Within PBEsol, Pb2CdBeSe4 [P3m1] is found to have a ΔHf of -0.38 eV atom⁻¹.

tetragonal NbSr₂AlO₆ [I4/mmm, no. 139] (ordered, space group P4/mmm, 100% unlike pairs) was studied in r²SCAN, where its ΔHf equals -3.35 eV atom⁻¹.

BaCdCu2P2 [P-3m1] was studied in OFR2, where its ΔHf equals -0.46 eV atom⁻¹.

triclinic PbSn₃Au₂Sr₃ [P1̄, no. 2] (ordered, space group P1, 0% unlike pairs) was studied in PET-OMAD-S (machine-learned potential), where its ΔHf equals -0.63 eV atom⁻¹.

Within MACE-MPA-0 (machine-learned potential), monoclinic Sr₂As₂O₂Se₃ [C2/m, no. 12] is found to have a ΔHf of -1.48 eV atom⁻¹.

Within LDA, tetragonal cesium lead tribromide (CsPbBr₃) [I4/mcm, no. 140] is found to have a ΔHf of -1.59 eV atom⁻¹.

As measured, TiCo (Pm-3m) has a formation enthalpy of -82.6 kJ/mol (298 K, direct synthesis calorimetry). TiCo [Pnma] was studied in r²SCAN, where its ΔHf equals -0.25 eV atom⁻¹.

Within r²SCAN, Rb4CsI5 [Immm] is found to have a ΔHf of -1.85 eV atom⁻¹.

Within r²SCAN, cubic Sc₂GeS₄ [Fd3̄m, no. 227] is found to have a ΔHf of -1.58 eV atom⁻¹.

Within TM, cubic PtCo₂Nb [Fm3̄m, no. 225] is found to have a ΔHf of -0.15 eV atom⁻¹.

Within HSE06, BeCd5S4Te2 [P3m1] is found to have a ΔHf of -0.66 eV atom⁻¹.

Y4Sb3Bi [P2/c] was studied in r²SCAN, where its ΔHf equals -1.35 eV atom⁻¹.